[GGA-PBE] rock-salt AgCl (001) surface in Fm-3m, slab thickness = 10.9 Å: ionization energy = 5.41 eV; vs observed: AgCl (Fm-3m): ionisation energy 7.55 eV (UPS)
[SCAN] mohite (Cu2SnS3), (010) surface, slab thickness = 5.7 Å: ionization energy = 5.09 eV; vs observed: Cu2SnS3 (Cc): ionisation energy 5.18 eV (powder, photoemission yield spectroscopy)
[GGA-PBE] cubic Mn3Ga in Fm-3m, Ti substituting for Mn (next to 8 Mn), 1 in 24 (remark: not the ground state; doubtful): substitution energy = -1.16 eV
[GFN1-xTB (tight binding)] Ge3Si2C in P3m1, Ga substituting for Si (next to 4 Ge), 1 in 8: density of states within about 0.4 eV of the Fermi level = 0.182 states/eV per atom
[r²SCAN] CuAg3SO in R3m: volume = 19.9 Å³/atom
[GGA-PBE] Fe3Al in Fm-3m: density of states within about 0.4 eV of the Fermi level = 0.962 states/eV per atom, spin polarisation near the Fermi level = -36.03 %, largest spin moment on one atom = 2.362 μB; vs observed: ordered moment 1.46 μB (D03, for Fe, Fe1 site)
[DFT-LDA] As, Te substitutional in a sheet, in-plane biaxial strain ε = +2%, substitution fraction 1/32 (remark: doubtful): net spin moment of the cell = 0.500 μB, largest spin moment on one atom = 0.060 μB
[GGA-PBEsol] In4P3N in P-43m: highest zone-centre vibration of the computed cell = 428.6 cm⁻¹, energy of mixing from InP and InN in the F-43m structure = 95.88 meV/atom
[rev-vdW-DF2] Sn2Ge2TeSe3 in Pm: energy of formation = -0.31 eV/atom
[GGA-PBE] PbTiTe3 in R3m, sheet, 1 layer (remark: doubtful: it includes the strain energy of another functional's geometry): energy of formation = -0.56 eV/atom
[PET-OMAD-S (machine-learned potential)] Sc4InN5 (110) surface in I4/mmm, slab thickness = 9.0 Å: surface energy = 1.20 J/m2
[GGA-PBE] Nb3W in Fm-3m: bulk modulus = 200 GPa